First-principles data

When Ru14B9 (P63/mmc) is calculated with DFT-r2SCAN, the volume is 10.8 Å³ per atom.

When thorium monosilicide (ThSi) (#63) is calculated with DFT-r2SCAN, the net magnetic moment is 0.00 μB per atom.

We ran DFT-r2SCAN on Ta3CdP2S2 (#187) and found that its volume is 18.3 Å³ per atom.

When vanadium diphosphide (VP2) (#140) is calculated with DFT-r2SCAN, the density is 4.51 g/cm³, the energy above competing phases is 134 meV/atom, the cohesive energy is 4.34 eV/atom and the states at Fermi level is 0.17 per eV per atom. Experimentally, VP2 (C2/m) has a density of 4.557 g/cm³ (X-ray).

We ran DFT-r2SCAN on the (510) surface of iron monosilicide (FeSi) (#12) and found that its surface energy is 1.85 J/m².

When polonium dioxide (PoO2) (#61) is calculated with DFT-r2SCAN, the volume is 15.1 Å³ per atom. When PoO2 (Fm-3m) is measured, the volume is 15.33 Å³/atom (diffraction).

When MnAl7Nb8O31F (#6) is calculated with DFT-r2SCAN (remark: the magnetic order is undecided), the largest atomic moment is 3.85 μB.

We ran the study of doping limits (r²SCAN+rVV10, against HSE06's band edges) on NaSiSe2 (#13) and found that its p-type doping limit above the valence-band top is 0.94 eV, its n-type doping limit below the conduction-band bottom is 1.05 eV and its lower doping limit is 0.94 eV.

When Ca3Sc3AlSi2 (#69) is calculated with DFT-r2SCAN, the formation energy is -0.43 eV per atom.

When the (10-11) surface of ZnWN2 (P63mc) is calculated with DFT-r2SCAN (remark: may be polar), the surface energy is 2.10 J/m².

We ran r²SCAN+rVV10 on LaLuSe3 (#63) and found that its volume is 26.5 Å³ per atom.

When TaNbBC (#63) is calculated with DFT-PBEsol, the bulk modulus is 291 GPa.

When CaHf8Sn7S24 (#6) is calculated with a learned potential, on slabs that it relaxed and DFT didn't, the mean surface energy of the equilibrium shape, from slabs that a learned potential relaxed and DFT didn't is 0.38 J/m², the share of the equilibrium shape on its main form of face, from slabs that a learned potential relaxed and DFT didn't is 47 %, the flatness of the equilibrium shape, from slabs that a learned potential relaxed and DFT didn't is 1.77, the elongation of the equilibrium shape, from slabs that a learned potential relaxed and DFT didn't is 1.76 and the sphericity of the equilibrium shape, from slabs that a learned potential relaxed and DFT didn't is 0.80.

We ran DFT-r2SCAN on Mn23B2C4 (#44) and found that its density is 7.09 g/cm³, its energy above competing phases is 78 meV/atom, its cohesive energy is 4.08 eV/atom and its states at Fermi level is 0.60 per eV per atom.

We ran DFT-HSE06 on PbGa3Te4 (#12) and found that its theoretical least direct gap is 0.99 eV.

When ScNb3O6 (#182) is calculated with DFT-r2SCAN, the volume is 11.9 Å³ per atom.

When InNb6O5(BO3)2 (P-3m1) is calculated with DFT-r2SCAN, the net magnetic moment is 0.00 μB per atom.

When Sc3ZrP4 (#12) is calculated with DFT-r2SCAN, the density is 3.90 g/cm³, the energy above competing phases is -2 meV/atom, the cohesive energy is 5.59 eV/atom and the states at Fermi level is 0.21 per eV per atom.

We ran DFT-r2SCAN on NbV5Ni4Si2 (#74) and found that its shear modulus is 83 GPa and its Young's modulus is 216 GPa.

We ran r²SCAN+U+rVV10 on AgV2O6 (P-1) and found that its theoretical least direct gap is 0.72 eV.

We ran r²SCAN+rVV10 on Nb4Pt4In3Ga (#215) and found that its shear modulus is 70 GPa and its Young's modulus is 186 GPa.

When the (110) surface of NiIrGa2 (#225) (non-spin-polarized) is calculated with r²SCAN+rVV10, the surface energy is 1.30 J/m².

When the (20-1) surface of GdDy3Ni4 (#6) is calculated with DFT-r2SCAN, the surface energy is 1.25 J/m².

When RbGaC9Te2 (#69) is calculated with r²SCAN+rVV10, the net magnetic moment is 0.00 μB per atom.

When KCuSe (#62) is calculated with r²SCAN+rVV10, the density is 3.83 g/cm³, the energy above competing phases is 63 meV/atom and the cohesive energy is 3.33 eV/atom.

We ran r²SCAN+rVV10 on CdIn2ZrS6 (#141) and found that its shear modulus is 21 GPa and its Young's modulus is 56 GPa.

When Cs8Co3MnW2Re2N14 (#1) is calculated with DFT-HSE06, the theoretical least direct gap is 2.09 eV.

We ran DFT-r2SCAN on Hf15RuO32 (#1) (non-spin-polarized) and found that its volume is 11.4 Å³ per atom.

We ran DFT-HSE06 on Ag3VSe4 (P-43m) and found that its theoretical least direct gap is 1.76 eV and its theoretical band gap with spin-orbit coupling is 1.54 eV.

We ran DFT-r2SCAN on In3Hf6N4 (#187) and found that its shear modulus is 91 GPa and its Young's modulus is 230 GPa.

When B-type yttria is calculated with DFT-HSE06, the theoretical band gap is 5.63 eV. Experiment gives Y2O3 (Ia-3) a band gap of 5.7 eV.

When CsTi3Sb4Te (#191) is calculated with r²SCAN+rVV10, the density is 5.72 g/cm³, the energy above competing phases is 109 meV/atom, the cohesive energy is 3.82 eV/atom and the states at Fermi level is 0.38 per eV per atom.